Calculated properties

CsKS in R3̄m (in the unit cell of CsKSe) was studied in HISS, where its computed minimum direct band gap equals 3.314 eV.
Within DFT-HSE06, WPt₃Cu₂ in P4/mmm is found to have a V/N of 14.1 Å^3/atom.
Within rMS-RPBEl, ZrTaAl in Imma is found to have a V/N of 19.2 Å^3/atom.
Within DFT-PBEsol, Ba2InO3Br in P4/nmm (+2% biaxial strain in the (001) plane) is found to have a frequency of the lowest Γ-point optical mode (negative values denote imaginary frequencies) of 30.65 1/cm, a mean electronic dielectric constant ε∞ of 4.491 and a directionally averaged long-wavelength refractive index of 2.119.
NaGeO₆I in P312 was studied in DFT-HSE06, where its computed minimum direct band gap equals 4.923 eV.
ZnCdAt₄ in P222₁ ([010]–[001] shear strain: +1.8%) was studied in DFT (LDA) (remark: doubtful: it relaxed to a cell whose proportions differ from the given one's by over 8%), where its computed minimum direct band gap equals 1.428 eV.
In₄P₃Sb in R3m was studied in DFT-PBEsol, where its frequency of the lowest Γ-point optical mode (negative values denote imaginary frequencies) equals 30.87 1/cm.
BeS in P4₂/mnm was studied in DFT-HSE06, where its computed minimum direct band gap equals 4.965 eV.
Within DFT-r2SCAN, GaAl₂PN₂ in P3m1 is found to have a V/N of 13.4 Å^3/atom.
Cs₂NaAlBr₆ in Fm3̄m was studied in DFT-PBEsol, where its shear modulus (VRH average) equals 10.87 GPa, its aggregate Young's modulus Y (VRH) equals 27.44 GPa, its elastic stiffness coefficient c11 equals 36.93 GPa, its elastic stiffness coefficient c12 equals 10.43 GPa and its elastic stiffness coefficient c44 equals 9.52 GPa.
Within DFT-PBEsol, Cs2TeCl2Br4 in I4/mmm is found to have a mass per unit volume of 4.195 g/cm³, a mean distance to the closest neighbouring atom of 2.896 Å, a lattice constant a of 7.587 Å, a c-axis lattice parameter of 10.78 Å and a Cs-site bond length averaged over the 12 nearest neighbours of 3.801 Å.
ScAl₃N₄ in P3m1 was studied in PBEsol on HSE06 bands with spin–orbit coupling, where its 300 K electron mobility averaged over x, y and z equals 42.74 cm² V⁻¹ s⁻¹, its basal-plane electron mobility at 300 K equals 64.01 cm² V⁻¹ s⁻¹, its μe,∥c (300 K) equals 0.192 cm² V⁻¹ s⁻¹, its directionally averaged electron mobility in the plane of the applied strain at T = 300 K equals 64.01 cm² V⁻¹ s⁻¹, its μn (300 K, normal to strain plane) equals 0.192 cm² V⁻¹ s⁻¹ and its μp at 300 K (isotropic average) equals 45.32 cm² V⁻¹ s⁻¹.
Within PET-OMat-S+D3(BJ) (machine-learned potential), BaAg₂SnS₂Se₂ in C2 (biaxial ε∥ = +1%, (001) plane) is found to have an elastic strain energy of 0.769 meV per atom and a ⟨σ∥⟩ (tension positive) of 0.464 GPa.
Within DFT-r2SCAN, rutile GeO₂ in P4₂/mnm is found to have a relative energy vs. the P21/c polymorph of -73.74 meV per atom.
gamma′-Ni3Al in Pm-3m (+1.6% biaxial strain in the (001) plane) was studied in DFT-r2SCAN, where its V/N equals 11.1 Å^3/atom.
Within DFT-PBEsol, TaS₄ in P4/mcc is found to have an elastic stiffness coefficient c33 of 179.1 GPa, an elastic stiffness coefficient c44 of 43.53 GPa, a Poisson's ratio from the Hill-averaged bulk and shear moduli of 0.200, a longitudinal acoustic velocity (polycrystalline average) of 5.152 km/s, an isotropic aggregate VS of 3.155 km/s and a Debye temperature from elastic constants of 393.7 K.
Within MACE-MPA-0+D3(BJ) (machine-learned potential), Ga₂TeS in P6₃mc is found to have a ΔHf of -0.47 eV per atom.
Within DFT-r2SCAN, K₂Au₂SeS in Pmc2₁ is found to have a static k value of 7.2.
Within DFT-HSE06, La4Au2Zn3Ag3 in Fmm2 is found to have a near-Fermi-level density of states (DOS, window half-width ≈ 0.4 eV) of 0.583 states/eV per atom.
Ca₂SiGeO₆ in Fm3̄m was studied in DFT-PBEsol, where its harmonic mean of the directional hole effective masses equals 0.881 mₑ, its shear modulus (VRH average) equals 141.8 GPa, its aggregate Young's modulus Y (VRH) equals 347.5 GPa, its highest zone-center phonon frequency of the computed cell equals 896.3 1/cm, its Poisson's ratio from the Hill-averaged bulk and shear moduli equals 0.225 and its longitudinal acoustic velocity (polycrystalline average) equals 9.210 km/s.
Within DFT-r2SCAN, V₅Pt in C2/m is found to have a mass per unit volume of 9.262 g/cm³, a mean distance to the closest neighbouring atom of 2.562 Å, a lattice constant a of 9.395 Å, a b-axis lattice constant of 3.055 Å, a c-axis lattice parameter of 5.926 Å and a conventional-cell β of 108.5 °.
ZrV3Ru4 in Im-3m was studied in AM05, where its net magnetic moment μ equals 0.22 μ_B/atom.
Within HISS+SOC, LaSnN in P4/nmm (remark: without LO-TO splitting) is found to have a top zone-centre optical mode of 518 1/cm.
ZnGaAlS3O in P1 was studied in HISS, where its V/N equals 18.6 Å^3/atom.
Within DFT-HSE06, HfLi in P4/nmm is found to have a computed band gap of 0.00 eV.
Within DFT-HSE06, Nb₄Co₃Ir in I4/mmm is found to have a ΔHf of 0.08 eV per atom.
Within DFT-PBEsol, VPd in Pmma (+1.5% uniaxial strain along [100]) is found to have a computed band gap of 0.00 eV.
Within DFT-HSE06, Al₃GaN₄ in P4̄m2 is found to have a computed minimum direct band gap of 4.609 eV. In experiments on Al0.75Ga0.25N (alloy, wurtzite, P63mc), the band gap is 5.25 eV (film, 300 K, deep-UV photoluminescence).
Na2O in P42/mnm was studied in HISS, where its highest zone-center phonon frequency of the computed cell equals 416.9 1/cm.
NbTi3Ge2 in I4mm was studied in vdW-DF3-opt2, where its ΔHf equals -0.59 eV per atom.
Within DFT-r2SCAN, BaMg4Sn2Si in P4/mmm (remark: without LO-TO splitting) is found to have a top zone-centre optical mode of 283 1/cm.
Within DFT-HSE06, CdSnZn₂Te₄ in I4̄ (ε_[001] = -0.75%, uniaxial) is found to have a frequency of the lowest Γ-point optical mode (negative values denote imaginary frequencies) of 32.15 1/cm.